Simulation summary

r²SCAN gives orthorhombic ordered SrMg$_{0.25}$Zn$_{0.75}$Ge [Imm2] an average volume per atom of 25 Å^3/atom. r²SCAN predicts that Ti2TeSe [P-6m2] has an average volume per atom of 19 Å^3/atom. GGA-PBEsol gives epsilon-FeSi [P213] an average volume per atom of 11 Å^3/atom. r²SCAN gives open-framework Si (Si24) [Cmcm] an average volume per atom of 22 Å^3/atom. In experiments on Si (Fd-3m), the volume is 20.02 Å³/atom (diffraction). PET-OMAD-S+D3(BJ) (machine-learned potential) predicts that tetragonal NOClF$_4$ [I4cm] (external pressure of 1 GPa) has an average volume per atom of 13 Å^3/atom. rev-vdW-DF2 gives CdSnO2Br2 [P4mm] an average volume per atom of 20 Å^3/atom. r²SCAN gives tetragonal PtFr$_2$H$_4$ [I4/mmm] an average volume per atom of 26 Å^3/atom. GGA-PBEsol gives orthorhombic Al$_6$NiRu$_5$ [Cmmm] an average volume per atom of 13 Å^3/atom. PET-OMat-S (machine-learned potential) predicts that Ru2Pd8Ga [C2/m] has an average volume per atom of 15 Å^3/atom. EAM (force field) predicts that monoclinic Al$_2$W$_3$Mo$_2$Ta [C2] (biaxial ε$_∥$ = -1%, (001) plane) has an average volume per atom of 17 Å^3/atom. GGA-PBEsol predicts that trigonal Ga$_2$Al$_4$AsBi$_5$ [P3m1] (biaxial ε$_∥$ = -2%, (11$\bar{2}$0) plane) has an average volume per atom of 30 Å^3/atom. r²SCAN gives hexagonal ordered Ta$_{0.5}$Nb$_{0.5}$Co$_2$ [P6$_3$mc] (ferromagnetic) (remark: doubtful) an average volume per atom of 13 Å^3/atom. HSE predicts that hexagonal V$_2$CO [P6$_3$/mmc] has an average volume per atom of 9 Å^3/atom. GGA-PBEsol predicts that tetragonal Ru$_5$Pt$_4$ [I4/mmm] has an average volume per atom of 14 Å^3/atom. r²SCAN predicts that MoBO4 [I-4, #82] has an average volume per atom of 14 Å^3/atom. GFN1-xTB (tight binding) gives trigonal SnGe$_4$Si$_7$ [P3m1] (biaxial ε$_∥$ = +3%, (0001) plane) an average volume per atom of 24 Å^3/atom. GGA-PBEsol gives orthorhombic Sn$_4$ZnCa [Immm] an average volume per atom of 25 Å^3/atom. r²SCAN gives tetragonal GaCa$_2$BaO$_4$F [I4/mcm] (biaxial ε$_∥$ = -2%, (001) plane) an average volume per atom of 13 Å^3/atom. PET-OMat-S (machine-learned potential) predicts that rhombohedral ordered Cd$_{0.25}$Zn$_{0.75}$S$_{0.75}$Te$_{0.25}$ [R3m] has an average volume per atom of 24 Å^3/atom. GGA-PBEsol predicts that rhombohedral CrTi$_3$HfC$_5$ [R3m] has an average volume per atom of 10 Å^3/atom. r²SCAN predicts that L12 Ni$_3$Ge has an average volume per atom of 11 Å^3/atom. GGA-PBEsol predicts that triclinic AlPdAg$_5$ [P1] (external pressure of 16 GPa) has an average volume per atom of 15 Å^3/atom. GGA-PBEsol predicts that epsilon-SnAg$_3$ has an average volume per atom of 18 Å^3/atom. In the lab, it shows a volume of 18.49 Å³/atom (diffraction). HISS gives monoclinic InPd$_2$ [C2/m] an average volume per atom of 16 Å^3/atom. PET-MAD-S 1.6+D3(BJ) (machine-learned potential) predicts that AlIn3Se4 [P1] (P1 order with 50% unlike pairs) has an average volume per atom of 28 Å^3/atom. r²SCAN predicts that tetragonal Pb$_5$Ge$_3$O$_8$ [I4mm] has an average volume per atom of 18 Å^3/atom. HSE gives cubic SnSc$_3$O [Pm$\bar{3}$m] an average volume per atom of 17 Å^3/atom. HSE06+D3 gives rhombohedral ordered Sc$_2$Se$_{1.5}$Te$_{1.5}$ [R$\bar{3}$m] (biaxial ε$_∥$ = -1.5%, (0001) plane) an average volume per atom of 27 Å^3/atom. GGA-PBEsol gives rhombohedral Pd$_8$PtLi$_3$ [R$\bar{3}$m] an average volume per atom of 16 Å^3/atom. GGA-PBEsol gives tetragonal ordered PbSe$_{0.5}$S$_{0.5}$ [P4/mmm] (biaxial ε$_∥$ = -1.5%, (001) plane) an average volume per atom of 26 Å^3/atom. CAM-B3LYP+SOC predicts that SrCdCr2O8 [I-4m2, #119] has an average volume per atom of 14 Å^3/atom. GGA-PBEsol gives orthorhombic CuSc$_3$O [Cmcm] (under uniaxial strain of +1% in the [100] direction) an average volume per atom of 16 Å^3/atom.